Calculated properties

According to DFT (PBEsol), a (1 0 0)-oriented tetragonal LiBGeO4 surface (I-4, #82) (9.0 Å thick layer) has an electron affinity (EA) of 3.78 eV.
At the DFT-LDA level, a (11-20)-oriented hexagonal Ba2Ag2CS surface (P-6m2, #187) (4.3 Å thick layer) (remark: doubtful: it includes the strain energy of another functional's geometry) shows a surface energy γ of 0.56 J/m^2.
According to DFT (PBEsol), N-phase sodium niobium oxide has an atomic volume of 11.9 Å³/atom. In the lab, it shows a volume of 11.93 Å³/atom (84 K, diffraction).
According to HSEsol, neutral Na on the Li site in rhombohedral NaLiNb2O6 (R3, #146) (supercell of 40 atoms) has a theoretical largest spacing between adjacent energy levels near the Fermi level of 4.622 eV and a theoretical gap between the highest occupied and lowest unoccupied levels of 4.622 eV.
At the DFT (PBEsol) level, monoclinic In3PAsSb (Cm, #8) shows an elastic Debye temperature θ_D of 236.8 K.
According to r2SCAN+rVV10, a 2D form of 1T-SnSSe (4L) has a theoretical E_gap of 0.67 eV. Measurements on SnSSe (alloy, P-3m1) find a band gap of 1.59 eV (nanostructure, diffuse reflectance).
At the DFT (PBEsol) level, the (0 0 1) face of cubic MnS2 (manganese disulfide) (Fd-3m, #227) (7.0 Å thick layer) shows a total magnetic moment per atom of 0.89 μB per atom.
At the DFT (PBE) level, zinc-blende GaN (F-43m) shows a speed of sound (longitudinal, polycrystalline) of 7.211 km/s, a transverse sound velocity v_t of the polycrystalline aggregate of 4.170 km/s and an elastic Debye temperature θ_D of 605.9 K. Measurements on GaN (P63mc) find a transverse speed of sound of 4.444 km/s (single crystal, average of measured single-crystal elastic constants). Measurements on GaN (wurtzite, P63mc) find a longitudinal speed of sound of 8 km/s and a Debye temperature of 600 K.
At the DFT-LDA level, a (0001) surface slab of Si3N4 (silicon nitride) (ca. 7 Å thick, outermost nitrogen exchanged for phosphorus) shows an ionization potential of 6.03 eV.
At the r2SCAN meta-GGA level, a (11-20)-oriented trigonal ScCuTe2 surface (P3m1, #156) (6.4 Å thick layer) shows a theoretical E_gap of 0.72 eV.
According to MS2, MgSiO3 (Imm2) (remark: doubtful: it includes the strain energy of another functional's geometry) has a formation energy per atom of -2.75 eV/atom. Experimentally, MgSiO3 (enstatite, Pbca) has a formation enthalpy of -1550 kJ/mol (298 K).
At the PBE+D3(BJ) level, a 2D form of tetragonal ScPd5I2 (I4/mmm, #139) (1L nanosheet) shows a vacuum work function of 4.46 eV.
At the HSE06@PBE level, a (1 0 0)-oriented tetragonal LiBeAs surface (P4/nmm, #129) (11.3 Å thick layer) shows a theoretical E_gap of 1.84 eV.
According to DFT (PBEsol), a neutral N-site vacancy in rhombohedral TaNbCN (R3m, #160) (supercell of 28 atoms) has an average outward displacement of the defect's nearest neighbors of -0.004 Å and a largest displacement of a host atom of 0.059 Å.
According to WC, YScAlN3 (Pmmm) (remark: doubtful: it includes the strain energy of another functional's geometry) has a ΔH_mix relative to YSc2N3 (Pmmm) and YAl2N3 (Pmmm) of 17.17 meV atom⁻¹.
At the DFT (PBE) level, triclinic Ta2Nb2As3P (P1, #1) shows a mass per unit volume of 9.679 g cm⁻³, a mean nearest-neighbour distance of 2.586 Å, a lattice parameter a of 4.861 Å, a cell parameter along the b axis of 4.865 Å, a c lattice constant of 6.315 Å and a mean interatomic distance between niobium and its 6 nearest neighbouring atoms of 2.613 Å.
At the DFT (PBEsol) level, the (001) surface of scheelite-type CaMoO4 (I41/a) (8.7 Å film) shows a theoretical E_gap of 3.30 eV. In experiments on bulk CaMoO4 (tetragonal scheelite, I41/a), the band gap is 4.5 eV (single crystal, optical absorption).
According to DFT-LDA, tetragonal HfSnSiGeO8 (I-4m2, #119) has a theoretical largest spacing between adjacent energy levels near the Fermi level of 2.200 eV and a theoretical gap between the highest occupied and lowest unoccupied levels of 2.200 eV.
According to AM05, a Cd atom occupying a Pb lattice site in rhombohedral Ga4PbSi (R3m, #160) (site fraction 1/4) (remark: doubtful: it includes the strain energy of another functional's geometry) has an energy of substitution of -0.12 eV.
At the DFT-LDA level, a (1 1 0)-oriented L10 MnGa surface (11.3 Å thick layer) shows a surface energy γ of 1.89 J/m^2.
According to PBE+D3(BJ), a 2D form of hexagonal WSeTe (P63mc, #186) (2L) (remark: doubtful) has an ionization potential of 4.00 eV.
According to DFT-LDA, a (1 0 0)-oriented orthorhombic Co3Pd surface (Imm2, #44) (5.1 Å thick layer) has a total magnetic moment per atom of 1.42 μB per atom.
At the PET-MAD-S 1.6 (machine-learned potential) level, a (11-20)-oriented trigonal AlGaN2 surface (P3m1, #156) (6.3 Å thick layer) shows a surface energy γ of 2.16 J/m^2.
According to r2SCAN meta-GGA, Y2PN (P4/mmm) has an atomic volume of 19.0 Å³/atom.
According to DFT (PBE), a (11-20)-oriented rhombohedral Al2PAs surface (R3m, #160) (6.0 Å thick layer) has a surface energy γ of 0.84 J/m^2.
According to DFT (PBE), hcp nickel has a lattice parameter a of 2.483 Å and a c lattice constant of 4.085 Å. Experiment gives it a = 2.495, c = 4.088 Å (α, hcp, 298 K).
At the HSE03 level, a neutral Se vacancy (site 1 of 5) in W2Mo2S3Se5 (P3m1) (36-atom cell) shows a theoretical largest spacing between adjacent energy levels near the Fermi level of 0.394 eV and a theoretical gap between the highest occupied and lowest unoccupied levels of 0.294 eV.
At the DFT (PBE) level, a Zr atom occupying a Ti lattice site in rhombohedral barium titanium oxide (biaxial ε_∥ = +1% on (0001), doping level 1/7) (remark: doubtful: it includes the strain energy of another functional's geometry) shows an energy of substitution of -0.62 eV.
According to MACE-MPA-0 (machine-learned potential), tetragonal NaLi2TlTe3 (P4/mmm, #123) has a bulk elastic modulus of 25 GPa.
According to r2SCAN meta-GGA, KNaSe (F-43m) has an atomic volume of 32.5 Å³/atom. When KNaSe (Pnma) is measured, the volume is 28.00 Å³/atom (diffraction).
According to HSE06@PBE, a (0001)-oriented alpha-gallia surface (6.7 Å thick layer) has an ionization potential of 8.50 eV.
At the DFT (PBEsol) level, orthorhombic dicobalt phosphide shows an atomic volume of 10.2 Å³/atom. In experiments on Co2P (Pnma), the volume is 10.92 Å³/atom (diffraction).